DFT results

Crystal	Space group	Case	Method	Remark	Result	lab value
tetragonal TaNbSn	I4mm	(100) surface, 3.5 Å film	DFT-HSE06	doubtful	DOS within ~0.2 eV of E_F 0.413 states/eV per atom	-
monoclinic Sc6Te2Se	C2/m	neutral vacant Sc site (next to 2 Se), 27-atom cell	WC	-	DOS within ~0.4 eV of E_F 0.914 states/eV per atom	-
tetragonal AgCu2PSe4	I-42m	(100) surface, 8.6 Å film	DFT-r2SCAN	-	surface formation energy 0.44 J m-2	-
tetragonal NbRh2Zn	I4/mmm	neutral Rh-on-Nb antisite defect, 32-atom cell, from the pure elements	r2SCAN+SOC	doubtful: it includes the strain energy of another functional's geometry	formation energy 1.48 eV	-
cubic Fe3Ni20B6	Fm-3m	neutral B-on-Ni antisite defect (12-fold site), 29-atom cell	DFT-PBEsol	-	largest host-atom relaxation distance 0.262 angstrom	-
Zn2Mo3O8	P63mc	W substituting for Mo, 1 in 6	DFT-PBEsol	doubtful: this method may have relaxed the cell to another structure than the given one	substitution energy 0.01 eV	-
Ti4Ag3	I4/mmm	-	PET-OMat-S (machine-learned potential)	-	lowest zone-center optical phonon frequency (negative if imaginary) 63.09 cm^-1	-
triclinic Sn2Ge2Si3	P1	substitutional P impurity at the Si site (site 5 of 6), 1 in 12	DFT-PBEsol	doubtful	substitution energy 0.11 eV	-
tetragonal MoCr4	I4/m	-	BEEF-vdW	doubtful: the average over energy may be far from the value at the Fermi level itself, and can even change the other way	DOS within ~0.4 eV of E_F 0.822 states/eV per atom	-
monoclinic Tl2TiCl2Br4	C2/m	-	HISS+SOC	-	theoretical bandgap 3.08 eV	-
YB2C2	I4/mcm	(101) surface, 10.6 Å film	DFT-r2SCAN	-	theoretical bandgap 0.00 eV	bulk YB2C2 (P4/mbm): band gap 0 eV (a metal, no gap)
monoclinic BaSrCa2Pt	P2/m	substitutional Zr impurity at the Ca site, 1 in 12	DFT-HSE06	-	DOS within ~0.4 eV of E_F 0.703 states/eV per atom	-
tetragonal TaWGe2Si2	P4/mmm	(110) surface, 4.6 Å film	DFT-HSE06	-	work function 4.54 eV	-
Cu2HfSe2S	P21/m	-	DFT-HSE06	-	median energy of optical excitations 4.608 eV	-
trigonal ScRu3Sn2	P-3m1	-	MACE-MPA-0 (machine-learned potential)	-	ΔH_f -0.42 eV per atom	-
trigonal ZrSn2S6	P-31m	isolated sheet, 3 layers	HSE06+D3	-	theoretical bandgap 1.80 eV	-
CdHg4S4Se	Imm2	-	M06-2X	-	theoretical bandgap 2.69 eV	-
trigonal Nb3V2CN4	P3m1	neutral Nb-on-vanadium antisite defect (next to 3 C and 3 N), 40-atom cell, from the pure elements	PET-MAD-S 1.6 (machine-learned potential)	-	formation energy -0.09 eV	-
TaPt3Se8	P-3m1	-	r2SCAN+rVV10	-	DOS within ~0.4 eV of E_F 0.221 states/eV per atom	-
tetragonal Hf3NbCN2	I4mm	(100) surface, 9.0 Å film	DFT-HSE06	-	theoretical bandgap 0.00 eV	-
tetragonal ordered Ga0.25Al0.75As	I-42m	neutral vacant Al site (site 2 of 2), 32-atom cell	DFT-HSE06	-	theoretical HOMO-LUMO energy gap ΔE_HL 0.000 eV	-
In4Au3SnBi	P3m1	Pb substituting for In (site 2 of 4), 1 in 16	DFT-HSE06	-	substitution energy 0.35 eV	-
YNiCu	Pmma	(110) surface, 9.4 Å film	WC	doubtful: it includes the strain energy of another functional's geometry	surface formation energy 1.60 J m-2	-
anti-K2NiF4-type K4OBr2	-	neutral vacant K site (14-fold site), 35-atom cell, from the pure elements	DFT-r2SCAN	-	formation energy 2.14 eV	-
trigonal Ru2Co3Ni5	P3m1	substitutional Ir impurity at the Co site (site 2 of 3), 16.7% Ir	DFT-PBEsol	-	DOS within ~0.4 eV of E_F 1.289 states/eV per atom; DOS spin polarization near E_F -35.91 %; net μ_spin per cell 13.17 Bohr magnetons; largest atomic spin magnetic moment 1.789 Bohr magnetons	-
monoclinic V3Mo8	C2/m	(100) surface, 14.1 Å film	DFT-r2SCAN	-	work function 4.32 eV	-
orthorhombic CdHg2Se2Te	Cmc21	(100) surface, 13.2 Å film	r2SCAN+D3(BJ)-ATM	doubtful: it includes the strain energy of another functional's geometry	surface formation energy 0.24 J m-2	-
hexagonal BaAu5	P6/mmm	(10-10) surface, 8.0 Å film	HISS	-	DOS within ~0.2 eV of E_F 0.456 states/eV per atom	-
Ga8TeSe4S3	P3m1	Sn substituting for Ga (site 1 of 8), 1 in 24	PET-OMat-S+D3(BJ) (machine-learned potential)	-	substitution energy 1.11 eV	-
orthorhombic ordered InP0.2As0.8	Imm2	(100) surface, 6.4 Å film	DFT-PBEsol	-	ionization potential (IP) 4.97 eV	-
hexagonal Zr4AlN3	P63/mmc	substitutional S impurity at the N site (site 1 of 2), 1 in 18	HSE12s	-	DOS within ~0.4 eV of E_F 0.244 states/eV per atom	-
rhombohedral ordered Mg0.4Cd0.6S0.6Se0.4	R3m	-	DFT-HSE06	-	theoretical minimum direct band gap 1.912 eV	-